Ni3TeO6 (space group R3); PBE0; calculated E_gap: 3.1 eV [measured: optical gap 2.6 eV (roughly, the onset of strong interband transitions, at 4.2 and 300 K, from optical transmittance, on a single crystal)]